First-principles data

Q: What does r2SCAN give for LaPtAl (Pbcm)?
A: The cell volume per atom is 22.2 Å³ per atom.

Q: What does r2SCAN give for Cs₂HgPdF₆ (No. 139) (ISPIN = 1)?
A: The cell volume per atom is 19.4 Å³ per atom.

Task: estimate the PBE+U result for monoclinic NaMnO₂.
Answer: cell volume per atom 11.4 Å³ per atom
In the lab, it shows a volume of 10.70 Å³/atom (diffraction).

Task: estimate the PBE result for CaSn(BO3)2 (R-3).
Answer: cell volume per atom 11.4 Å³ per atom
Experiment gives it a volume of 10.96 Å³/atom (diffraction).

Q: What does r2SCAN give for MgNb2N4 (Cc)?
A: The cell volume per atom is 12.4 Å³ per atom.

Task: estimate the PBE result for PbAs₂S₁₂ (No. 1).
Answer: cell volume per atom 33.2 Å³ per atom

Q: What does r2SCAN give for Lu₂YCo₆ (No. 166) (ISPIN = 1)?
A: The cell volume per atom is 14.2 Å³ per atom.

Q: What does r2SCAN+rVV10 give for Na₅Mn₂BiP₂ (No. 63)?
A: The cell volume per atom is 24.9 Å³ per atom.